Simulation summary

DFT-HSE06 gives CaFe₂As₂ (No. 139) a computed band gap of 0.07 eV. DFT-HSE06 predicts that CuBS2 (P21) has a computed band gap of 1.98 eV. In the lab, CuBS2 (I-42d) shows an optical gap of 3.61 eV (at an unstated temperature, by diffuse reflectance, on a powder). DFT-HSE06 predicts that C₁₁H₁₀ClCuN₃O₂ (No. 2) has a computed band gap of 3.03 eV. DFT-r2SCAN predicts that Sc2Ga3Si2 (C2/m) has a computed band gap of 0.00 eV. GW (G₀W₀@r²SCAN) gives CaIr₂P₂ (No. 154) a computed band gap of 0.57 eV. DFT-HSE06 gives InAlAs2 (R3m) a computed band gap of 1.39 eV. r²SCAN+U predicts that MgCrV(PO₄)₂F₂ (No. 2) has a computed band gap of 1.69 eV. DFT-HSE06 gives Sr₂HfSnO₆ (No. 14) a computed band gap of 5.96 eV. DFT-HSE06 gives InCrCl₃ (No. 221) a computed band gap of 0.00 eV. DFT-HSE06 predicts that RaEuHfZrO6 (F-43m) has a computed band gap of 2.81 eV. DFT-HSE06 predicts that MnSb4O12 (P1) has a computed band gap of 2.99 eV. DFT-HSE06 gives RbCmCl₄ (No. 2) a computed band gap of 5.91 eV.